According to r2SCAN, a (010)-oriented SrMg5Pd2 surface in Immm (8.2 Å film) has an E_vac − EF of 3.3 eV.
At the HSE06 level, a (10-10)-oriented Sc3Ir2In3 surface in P-62m (6.4 Å film) shows an E_vac − EF of 3.7 eV.
At the PBEsol level, a (11-20)-oriented BaCaNi4Ge2 surface in P-6m2 (8.1 Å film) shows an E_vac − EF of 3.4 eV.
According to PBEsol, a (110)-oriented FeSi-type PdAl surface (6.9 Å film) has an E_vac − EF of 4.6 eV.
At the PBEsol level, the (0001) surface of D024 TiPt3 in P63/mmc (4.5 Å film) shows an E_vac − EF of 5.4 eV. Experiment gives TiPt3 (Pm-3m) a work function of 5.02 eV (single crystal, (111) face, ultraviolet photoelectron spectroscopy).
At the r2SCAN+D4 level, the (101) surface of ThAsS in P4/nmm (3.6 Å film) shows an E_vac − EF of 3.7 eV.
At the HSE06 level, a (100)-oriented film of Cu8Al (about 8 Å thick ({110} on the underlying cubic axes), with Co for the outermost Cu) (remark: doubtful) shows an E_vac − EF of 4.1 eV.
According to HSE06, a (11-20)-oriented ScAuIn surface in P-6m2 (4.7 Å film) has an E_vac − EF of 4.0 eV.
According to r2SCAN+SOC, a (11-20)-oriented Ti4InGeN2 surface in P-6m2 (7.6 Å film) has an E_vac − EF of 3.5 eV.
At the PBEsol level, a (100)-oriented film of Pd4AgSn (about 8 Å thick (on the ordered crystal's own axes), with Ni for the outermost Pd) shows an E_vac − EF of 4.5 eV.
At the HSE06 level, the (10-11) surface of Ta12Cr in R-3m (4.6 Å film) shows an E_vac − EF of 4.1 eV.
According to PBEsol, a (010)-oriented Sc6SiTe5 surface in C2/m (12.2 Å film) has an E_vac − EF of 3.5 eV.
At the r2SCAN level, a two-dimensional (2D) nanosheet of NiSe in P-3m1 (4 layers) shows an E_vac − EF of 4.8 eV.
According to MVS, the (11-20) surface of Y2PtTe in R3m (8.3 Å film) has an E_vac − EF of 3.3 eV.
According to MS-B86bl, a (100)-oriented CaPdNiP2 surface in I-4m2 (6.0 Å film) has an E_vac − EF of 3.7 eV.
At the MS0 level, a (010)-oriented film of AlCu (about 8 Å thick (on the ordered crystal's own axes), with In for the outermost Al) shows an E_vac − EF of 4.3 eV.